DFT results

tetragonal ClIIn2 (#123) by HSE06@PBE => calculated bandgap 1.27 eV
trigonal Al4SSe3 (#156) by GW (G₀W₀@PBE) => calculated bandgap 2.12 eV
zinc-blende gallium(III) phosphide, at the lattice parameters of AlP by WC => calculated bandgap 1.47 eV [expt.: unstrained GaP (F-43m): band gap 2.26 eV (300 K)]
MgCdGe2O4 (Pm) by HSE06@PBE => calculated bandgap 1.97 eV